First-principles data

Crystal & Symmetry & Functional & Result & experimental value \\
\hline
cotunnite-type ThO2 & - & r²SCAN & calculated density 10.64 g/cm³; avg. NN distance rNN 2.335 Å; lattice parameter a 6.156 Å; length of lattice vector b 3.765 Å; cell length c 7.109 Å; min. NN distance for Th 2.321 Å & ThO2 (Fm-3m): density 9.86 g/cm³ (theoretical density) \\
Ge2Sn & P3m1 & r²SCAN & calculated density 5.444 g/cm³; avg. NN distance rNN 2.554 Å; lattice parameter a 4.233 Å; cell length c 10.38 Å; average nearest-neighbor distance at the 4-coordinate Sn site 2.624 Å & - \\
rhombohedral BaBiO3 & - & GGA-PBEsol & calculated density 7.948 g/cm³; avg. NN distance rNN 2.267 Å; lattice parameter a 6.191 Å; cell length c 14.89 Å; min. NN distance for Bi 2.144 Å & a = 6.179, c = 15.039 Å (diffraction); BaBiO3 (orthorhombic): density 7.88 g/cm³ \\
Pd4SnN4 & P-43m & GGA-PBEsol & calculated density 7.885 g/cm³; avg. NN distance rNN 2.154 Å; lattice parameter a 5.019 Å; average nearest-neighbor distance at the 4-coordinate Pd site 2.204 Å & - \\
SrTiO3 & R3m & GGA-PBE & calculated density 4.938 g/cm³; avg. NN distance rNN 2.062 Å; lattice parameter a 5.582 Å; cell length c 6.859 Å; min. NN distance for Ti 1.902 Å & SrTiO3 (Pm-3m): density 5.13 g/cm³ (specific gravity) \\
Li18Ga5Si3 & P3m1 & GGA-PBE & calculated density 2.219 g/cm³; avg. NN distance rNN 2.580 Å; lattice parameter a 4.455 Å; cell length c 24.28 Å; mean radius of the first coordination shell around the gallium site 2.874 Å & - \\
InAlO3 & R3c & GGA-PBEsol & calculated density 6.171 g/cm³; avg. NN distance rNN 1.935 Å; lattice parameter a 5.151 Å; cell length c 13.34 Å; average nearest-neighbor distance at the 6-coordinate In site 2.195 Å & - \\
ordered Al0.5Ga0.5As & P1 & GGA-PBEsol & calculated density 4.452 g/cm³; avg. NN distance rNN 2.458 Å; lattice parameter a 7.724 Å; length of lattice vector b 7.726 Å; cell length c 8.020 Å & - \\
Cs2NaInI6 & P4/mmm & GGA-PBEsol & calculated density 4.449 g/cm³; avg. NN distance rNN 3.127 Å; lattice parameter a 6.017 Å; cell length c 12.01 Å; average nearest-neighbor distance at the 6-coordinate Na site 3.082 Å & - \\
InAlP2 & F-43m & GGA-PBE & calculated density 3.597 g/cm³; avg. NN distance rNN 2.440 Å; lattice parameter a 11.46 Å & - \\
PbNi2O3 & Cmmm & r²SCAN & calculated density 7.649 g/cm³; avg. NN distance rNN 2.000 Å; lattice parameter a 3.721 Å; length of lattice vector b 11.67 Å; cell length c 3.726 Å; average nearest-neighbor distance at the 4-coordinate Ni site 1.876 Å & - \\
CoFePtNi9 & P4mm & GGA-PBE & calculated density 10.17 g/cm³; avg. NN distance rNN 2.484 Å; lattice parameter a 3.582 Å; cell length c 10.67 Å; average nearest-neighbor distance at the 12-coordinate Co site 2.497 Å & - \\